Computed values

With HSE06 hybrid DFT, we obtain for tetragonal Sn<sub>4</sub>CGe<sub>3</sub> [P-4m2, tetragonal] a calculated band-gap energy of 0.00 eV.
Calculations on tetragonal ordered InP<sub>0.2</sub>As<sub>0.8</sub> [I-4m2, tetragonal] with DFT (PBEsol) yield an elastic stiffness c44 of 36.37 GPa, an isotropic Poisson ratio (VRH) of 0.295, an empirical-model Hv of 4.132 GPa, a speed of sound (longitudinal, polycrystalline) of 4.160 km/s, an aggregate shear-wave velocity V<sub>S</sub> of 2.243 km/s and a Debye temperature Θ<sub>D</sub> from the average sound velocity of 246.6 K.
Calculations on SnVS4 [R3m] (on the lattice of SnMoS4) with r2SCAN+rVV10 yield a density of states N(E) averaged over approximately E<sub>F</sub> ± 0.2 eV of 0.156 states/eV per atom, a spin polarization near the Fermi level of 54.38 % and a maximum atom-resolved spin moment of 1.118 μB.
Calculations on orthorhombic BaBi<sub>2</sub>O<sub>4</sub> [Cmcm, orthorhombic] with DFT-LDA (remark: doubtful: it includes the strain energy of another functional's geometry) yield an E<sub>f</sub> of -1.94 eV/atom.
With PET-OMAD-S (machine-learned potential), we obtain for Ba2SnS3 [C2/c] a volume per atom of 29.7 Å^3/atom.
With HSE12, we obtain for tetragonal V<sub>8</sub>Au [I4/mmm, tetragonal] (+2% biaxial strain in the (001) plane) a calculated band-gap energy of 0.00 eV.
With B3LYP, we obtain for monoclinic ordered Ta<sub>0.5</sub>Nb<sub>0.5</sub>As [Pc, monoclinic] a ΔH<sub>mix</sub> relative to TaAs (I41md) and NbAs (I41md) of -2.104 meV/atom.
Calculations on tetragonal Ti<sub>3</sub>Ru [P4/mmm, tetragonal] with OFR2 yield a density of states N(E) averaged over approximately E<sub>F</sub> ± 0.2 eV of 1.235 states/eV per atom and an avg. Fermi velocity v<sub>F</sub> of 2.779 10⁵ m/s.
With DD-r2SCANH, we obtain for CuAu-ordered GaAlN2 [P-4m2] (at 12 GPa) a calculated smallest direct gap of 5.281 eV.
With DFT (PBEsol), we obtain for rhombohedral Sn<sub>2</sub>Ge<sub>5</sub>C [R3m, rhombohedral] (remark: without LO-TO splitting) a highest optical phonon frequency at Γ of 510 cm^-1.
With DFT (PBEsol), we obtain for Au2Al2SSe3 [C2] a compression modulus of 40 GPa.
Calculations on tetragonal ZrNbCO [P4/mmm, tetragonal] with MACE-MPA-0 (machine-learned potential) yield a volume per atom of 11.7 Å^3/atom.
Calculations on tetragonal BaCaPt<sub>2</sub>N<sub>2</sub> [P-4m2, tetragonal] with DFT (PBEsol) yield an E<sub>f</sub> of -0.75 eV/atom.
With r2SCAN+D3(BJ), we obtain for BiAsSe3 [R3m] (at 2 GPa) a volume per atom of 24.6 Å^3/atom.
With SOGGA, we obtain for hcp Cd [P63/mmc] (at 3 GPa) a calculated band-gap energy of 0.00 eV. Experiment gives Cd (P63/mmc) at ambient pressure a band gap of 0 eV (a metal, no gap).
With vdW-DF2, we obtain for GaAlSc6Si4 [C2/m, no. 12] a volume per atom of 19.6 Å^3/atom.
With MS2, we obtain for tetragonal ordered Sc<sub>0.2</sub>Ga<sub>0.8</sub>N [I-4m2, tetragonal] a calculated band-gap energy of 1.80 eV.
With r2SCAN+D3(BJ), we obtain for In4P3As [P3m1] (+2.4% uniaxial strain along [0001], other dimensions held) a calculated band-gap energy of 0.50 eV.
Calculations on IrSi [P4/nmm] with SCAN (remark: doubtful: it includes the strain energy of another functional's geometry) yield an E<sub>f</sub> of -0.50 eV/atom. Experiment gives IrSi (Pnma) a formation enthalpy of -0.694 eV/atom (298 K).
With r2SCAN meta-GGA, we obtain for monoclinic Ca<sub>3</sub>CoC<sub>4</sub> [C2/m, monoclinic] (+0.5% biaxial strain in the (100) plane) a volume per atom of 15.3 Å^3/atom.
With r2SCAN meta-GGA, we obtain for Y3Si2N3O4 [I-4m2] a volume per atom of 10.5 Å^3/atom.
Calculations on Mg2NaInSe4 [Cm] with r2SCAN meta-GGA yield an E<sub>f</sub> of -1.19 eV/atom.
With HSE06 hybrid DFT, we obtain for 2H-zinc selenide (+3% uniaxial strain along [1-100]) a calculated band-gap energy of 2.35 eV. Experiment gives ZnSe (P63mc) a band gap of 2.87 eV (at 15 K, by transmission spectroscopy, on a single crystal).
Calculations on monoclinic HfZrS<sub>2</sub>Te<sub>2</sub> [Cm, monoclinic] with rVV10 (remark: without LO-TO splitting) yield a highest optical phonon frequency at Γ of 294 cm^-1.